| Formula | Symmetry | System | Method | Remark | Volume [Å3/atom] | experimental value |
|---|---|---|---|---|---|---|
| Ti2MoAlC2 | P63mc, #186 | (11-20) in-plane biaxial strain of -2% | PET-OMat-S (machine-learned potential) | - | 12.1 | - |
| Hf2SiGe | Pmmm, #47 | - | PET-OMAD-S (machine-learned potential) | - | 17.7 | - |
| Co2RuSi | Fm-3m, #225 | - | PBE | - | 12.0 | - |
| In3Al2P3As2 | Cm, #8 | (001) in-plane biaxial strain of -0.75% | PBEsol | - | 24.0 | - |
| alpha-stannous oxide | P4/nmm, #129 | (001) in-plane biaxial strain of -1% | vdW-DF | doubtful: it relaxed to a cell whose proportions differ from the given one's by over 8% | 21.1 | unstrained SnO (P4/nmm): volume = 17.48 Å³/atom (diffraction) |
| shcherbinaite (vanadium(V) oxide) | - | - | PET-OMAD-S (machine-learned potential) | - | 12.8 | volume = 12.91 Å³/atom (diffraction) |
| TiRu3Al6 | Amm2, #38 | at a pressure of 5 GPa | r2SCAN | - | 13.7 | - |
| nickel aluminum oxide | Fd-3m, #227 | uniaxial [110] strain of +1.5% | PBEsol | - | 9.4 | - |
| HoB2 | P6/mmm | -1% biaxial strain in the (0001) plane | PBE | - | 11.7 | unstrained HoB2 (P6/mmm): volume = 11.85 Å³/atom (diffraction) |
| Ge4S6TeSe | Pm, #6 | - | PBE+D3(BJ) | - | 20.9 | - |
| MnOF | Pnma, #62 | (100) in-plane biaxial strain of -1.5% | rev-vdW-DF2 | - | 11.2 | - |
| BiCuSeO | P4/nmm, #129 | uniaxial [100] strain of -1.6% | PBE | - | 17.7 | - |
| Co2Ni3CuAl6 | Cm, #8 | - | PBE | - | 12.1 | - |
| rock-salt thallium(I) bromide | - | - | MACE-MPA-0 (machine-learned potential) | - | 38.8 | TlBr (Pm-3m): volume = 31.52 Å³/atom (diffraction) |
| Na3H6TaO7 | R3, #146 | - | PBE | - | 10.4 | - |
| hexagonal Co2Ge | P63/mmc | at 2 GPa | PBE | - | 11.4 | - |